{"formula": "wurtzite CdTe", "sg": "P6₃mc", "case": "6 GPa", "xc": "LDA", "calculated band gap [eV]": 1.0, "expt.": "CdTe (P63mc): band gap 1.47 eV (film, UV-Vis absorption)"}
{"formula": "BN", "sg": "Fmm2", "case": "4 GPa", "xc": "LDA", "electron effective mass [m0]": 0.43}
{"formula": "rock-salt ScN", "sg": "Fm3̄m", "case": "biaxially strained by +0.75% in the (001) plane", "xc": "PBEsol", "crystallographic density Dx [g/cm^3]": 4.347, "mean distance to the closest neighbouring atom [angstrom]": 2.225, "shortest N nearest-neighbour distance [angstrom]": 2.225, "longest N bond length in the first coordination shell [angstrom]": 2.250, "strain along the (001) plane normal [%]": -0.369, "expt.": "unstrained ScN (cubic, Fm-3m): density 4.21 g/cm³ (theoretical density)"}
{"formula": "AlB2-type MoB₂", "case": "4 GPa", "xc": "PBEsol", "(ρλ)_ab [10⁻¹⁶ Ω m²]": 5.500, "out-of-plane (c-axis) ρλ product [10⁻¹⁶ Ω m²]": 4.476}
{"formula": "L1₁-ordered PtCu", "case": "ε_biax = +3% in the (0001) plane, all other strains zero", "xc": "PET-MAD-S 1.6 (machine-learned potential)", "remark": "without LO-TO splitting", "highest Γ-point phonon frequency [1/cm]": 222}
{"formula": "2H delafossite CuInO₂", "xc": "PBEsol", "remark": "without LO-TO splitting", "highest Γ-point phonon frequency [1/cm]": 710, "expt.": "CuInO2 (3-layer polytype, R-3m): highest zone-centre phonon 678 cm⁻¹ (powder, Raman)"}
{"formula": "alpha-LiAlO2", "sg": "R-3m", "case": "at 3 GPa", "xc": "PET-MAD-S 1.6 (machine-learned potential)", "lattice thermal conductivity (κxx + κyy + κzz)/3 at 300 K [W/(m·K)]": 29.43, "κL (⊥ c, 300 K) [W/(m·K)]": 37.77, "c-axis lattice thermal conductivity at 300 K [W/(m·K)]": 12.74, "average lattice thermal conductivity of the isotopically pure crystal at 300 K [W/(m·K)]": 31.07, "expt.": "LiAlO2 (P41212) at ambient pressure: thermal conductivity 13.5 W/(m K) (300 K, experimental value quoted from Ortiz et al.)"}
{"formula": "tin oxide (Sn₂O)", "sg": "P3̄m1", "xc": "PBEsol", "crystallographic density Dx [g/cm^3]": 7.441, "mean distance to the closest neighbouring atom [angstrom]": 2.478, "cell length a [angstrom]": 3.208, "cell length c [angstrom]": 6.347, "average Sn-site bond length (3 nearest neighbors) [angstrom]": 2.478}